Calculated properties

In experiments on K2Se (Fm-3m), the volume is 37.69 Å³/atom (diffraction). With PBE, we obtain for antifluorite dipotassium selenide a V/N of 38.8 Å3/atom.
With PBEsol, we obtain for NiGdSi in P4/nmm, tetragonal a V/N of 17.5 Å3/atom.
With PBE+D3(BJ), we obtain for NbS2 in P63/mmc a V/N of 18.1 Å3/atom.
Calculations on ZnMg₃O₄ in Pm3̄m, cubic with revPBE yield a V/N of 10.0 Å3/atom.
In the lab, GaN (P63mc) shows a volume of 11.52 Å³/atom (diffraction). Calculations on zinc-blende gallium mononitride with MACE-MPA-0 (machine-learned potential) yield a V/N of 11.7 Å3/atom.
Calculations on VTaN₂ in P3m1, trigonal with PET-MAD-S 1.6 (machine-learned potential) yield a V/N of 11.7 Å3/atom.
In experiments on PbO (P4/nmm), the volume is 19.63 Å³/atom (78 K, diffraction). Calculations on alpha-plumbous oxide in P4/nmm, tetragonal with PET-OMat-S+D3(BJ) (machine-learned potential) yield a V/N of 20.1 Å3/atom.
In the lab, GeO2 (P3221) shows a volume of 13.54 Å³/atom (298 K, diffraction). With PBEsol, we obtain for alpha-quartz germanium(IV) oxide a V/N of 13.6 Å3/atom.
With PBE, we obtain for Au5CuSn6 in P-3m1 a V/N of 23.1 Å3/atom.
Calculations on GaIn₄As₅ in R3m, rhombohedral with PBEsol yield a V/N of 27.1 Å3/atom.
With optB88-vdW, we obtain for Cd₃F₂Br₄ in I4/mmm, tetragonal a V/N of 30.9 Å3/atom.
In the lab, Ni3Fe (Pm-3m) shows a volume of 11.14 Å³/atom (diffraction). With EAM (force field), we obtain for L12 Ni₃Fe in Pm3̄m, cubic a V/N of 10.4 Å3/atom.
With PBEsol, we obtain for PbCdCa in P6̄2m, hexagonal a V/N of 27.0 Å3/atom.
With PBEsol, we obtain for Sc₄AsP₃ in Pm3̄m, cubic a V/N of 18.5 Å3/atom.
In the lab, ZrO2 (P21/c) shows a volume of 11.72 Å³/atom (diffraction). Calculations on monoclinic zirconium(IV) oxide with PBEsol yield a V/N of 11.6 Å3/atom.
Experimentally, LiTaO3 (R3c) has a volume of 10.56 Å³/atom (diffraction). Calculations on LiNbO3-type lithium metatantalate with PBEsol yield a V/N of 10.6 Å3/atom.
Experiment gives Al (Fm-3m) a volume of 16.60 Å³/atom (diffraction). With EAM (force field), we obtain for Al in Fm-3m a V/N of 16.4 Å3/atom.
With PBE, we obtain for CdAg₄MgLi₂ in C2/m, monoclinic a V/N of 17.7 Å3/atom.
Calculations on CoNiSi4 in C2/m with PBE yield a V/N of 13.0 Å3/atom.
With PBEsol, we obtain for Cu₄Li₃NaO₄ in Imm2, orthorhombic a V/N of 12.3 Å3/atom.
Calculations on AgNiY₂Mg in Cmmm, orthorhombic with PBEsol yield a V/N of 21.5 Å3/atom.
With MACE-MPA-0 (machine-learned potential), we obtain for In3AlSb4 in Pmm2 a V/N of 34.4 Å3/atom.
With PET-MAD-S 1.6 (machine-learned potential), we obtain for Mo₂LiNaO₆ in R32, rhombohedral a V/N of 10.8 Å3/atom.
With MEAM (force field), we obtain for NiFe₂Co₃ in Pmm2, orthorhombic a V/N of 11.3 Å3/atom.
Calculations on Ta2V2CN3 in Fmm2 with PBE yield a V/N of 10.0 Å3/atom.
With MACE-MPA-0 (machine-learned potential), we obtain for Si2GeO6 in C2 a V/N of 13.6 Å3/atom.
Calculations on ZnMgK₂F₆ in Fm3̄m, cubic with LDA yield a V/N of 12.5 Å3/atom.
With PBE, we obtain for NiFeBa₂F₈ in Cm, monoclinic a V/N of 15.4 Å3/atom.
In experiments on MoO3 (Pnma), the volume is 12.69 Å³/atom (diffraction). Calculations on molybdic anhydride in P4/nmm, tetragonal with PBE yield a V/N of 14.7 Å3/atom.
With r2SCAN, we obtain for Mg2HfZrTi2O10 in Cm a V/N of 12.3 Å3/atom.
Calculations on Ba3Zr2SnO9 in Cmmm with MACE-MPA-0 (machine-learned potential) yield a V/N of 15.2 Å3/atom.
With PET-MAD-S 1.6 (machine-learned potential), we obtain for Ga₂In₃P₃As₂ in Cm, monoclinic a V/N of 24.6 Å3/atom.